First-principles data

Compound  Space group  Case  Functional  Remark  Result  measured
Al2PAs  P3m1  C substituting for P (site 1 of 3), 1 in 12  PBEsol  -  theoretical largest energy gap near the Fermi level 1.023 eV; theoretical electronic gap between occupied and empty levels 0.000 eV  -
N₄Nb₃Ta  C2, no. 5  -  r2SCAN  doubtful  harmonic mean of the directional hole effective masses 0.187 m_0  -
cubic perovskite potassium manganese fluoride  -  -  PBEsol+U  -  maximum spin magnetic moment on a single atom 4.526 μ_B  ordered moment 5 μB (perovskite, for Mn)
NiAgAl2  R-3m  (11-20) surface, 8.4 Å film  PBEsol  -  near-Fermi-level density of states (DOS, window half-width ≈ 0.2 eV) 0.522 states/eV per atom  -
Bi4Te3Se3  -  neutral Te-on-Se antisite (3-fold site) in a sheet, 20-atom cell  PBE  -  thickness d from the bottommost to the topmost atom 7.571 Å; average nearest-neighbor outward relaxation at the defect site 0.020 Å; largest atomic shift in the host crystal 0.032 Å  -
SeTe₃Zn₄  P4̄3m, no. 215  -  PBE+D3(BJ)  -  theoretical band-gap energy 1.05 eV  -
LaAlO3  I4/mcm  (100) surface, 8.1 Å film  PBE  -  VBM depth below vacuum 6.07 eV  -
ZrS2  P21/c  (001) surface, 12.4 Å film  HSE06@PBE  -  VBM depth below vacuum 5.93 eV  ZrS2 (P-3m1): ionisation energy 6.9 eV (single crystal, (001) face, photoemission threshold)
Al2O3  R3m  (11-20) surface, 9.1 Å film  PBE  doubtful: it includes the strain energy of another functional's geometry  surface energy γ 1.45 J/m^2  Al2O3 (phase not stated): mean surface energy 0.905 J/m² (polycrystal)
AlInPSb  R3m, no. 160  (112̄0) facet, 10.7 Å slab  r2SCAN  -  ⟨dNN⟩ 2.469 Å; film thickness (nucleus to nucleus) 9.290 Å; minimum interatomic distance 2.302 Å  -
BInP₂  P3m1, no. 156  (112̄0) facet, 3.6 Å slab  PBE  -  VBM depth below vacuum 5.26 eV  -
Ge₂SSe  P2₁/m, no. 11  2D sheet, number of layers: 1  LDA  -  CBM depth below vacuum 3.67 eV  -
AlGaIn₂O₆  P6̄m2, no. 187  -  PBE  -  theoretical largest energy gap near the Fermi level 1.905 eV; theoretical electronic gap between occupied and empty levels 1.905 eV  -
Ta2CN  P4/mmm  -  rev-vdW-DF2  -  near-Fermi-level density of states (DOS, window half-width ≈ 0.4 eV) 0.365 states/eV per atom  -
Ni₅Pd  C2/m, no. 12  Co_Ni (next to 9 Ni and 3 Pd), 1/30 substitution  PBEsol  -  unit-cell parameter a 8.288 Å; unit cell dimension b 2.541 Å; lattice parameter c 7.015 Å; average bond length at the dopant site (12 nearest neighbors) 2.521 Å; change in cell volume per atom 0.034 %  -
Ga₃SeTe₂  -  neutral V_Ga (site 6 of 6) in a sheet, cell size N_atoms = 36  PBEsol  -  thickness d from the bottommost to the topmost atom 5.390 Å; average nearest-neighbor outward relaxation at the defect site -0.184 Å; largest atomic shift in the host crystal 0.597 Å  -
WC-type niobium nitride  -  (112̄0) facet, 5.9 Å slab  PBE  -  work function φ 4.00 eV  NbN (phase not stated): work function 3.92 eV
hexagonal ZrO  P-62m  -  PBE  -  near-Fermi-level density of states (DOS, window half-width ≈ 0.4 eV) 0.095 states/eV per atom  -
AlAs₃Ga₂  Cmc2₁, no. 36  -  PBEsol  without LO-TO splitting  top zone-centre optical mode 356 cm^-1  -
CHf₂N₃Zr₂  R3̄m, no. 166  neutral Hf_Zr, cell size N_atoms = 32  PBE  -  average nearest-neighbor outward relaxation at the defect site -0.023 Å; largest atomic shift in the host crystal 0.029 Å  -
B₆Ta₂V  R3̄m, no. 166  neutral Bᵢ, cell size N_atoms = 36  PBE  -  near-Fermi-level density of states (DOS, window half-width ≈ 0.4 eV) 0.389 states/eV per atom  -
elpasolite Cs2NaYF6  Fm-3m  neutral Cs vacancy, 30-atom cell, from the pure elements  LDA  doubtful: it includes the strain energy of another functional's geometry  E_form 7.55 eV  -
fluorite-type Al2Cu  Fm-3m  Zn substituting for Al, 1 in 16  r2SCAN  -  near-Fermi-level density of states (DOS, window half-width ≈ 0.4 eV) 0.264 states/eV per atom  -
Ga₆N₅P  P31m, no. 157  -  PBEsol  -  ρ 5.710 g cm⁻³; ⟨dNN⟩ 1.983 Å; unit-cell parameter a 5.701 Å; lattice parameter c 5.365 Å; mean bond length at the N site for 4-fold coordination 1.972 Å; mean bond length at the P site for 4-fold coordination 2.275 Å  -